DFT results

CsPbI3 in R-3c; HSE06 hybrid DFT; atomic volume 50.1 Å³ per atom; vs expt.: CsPbI3 (Pnma): volume 44.51 Å³/atom (295 K, diffraction)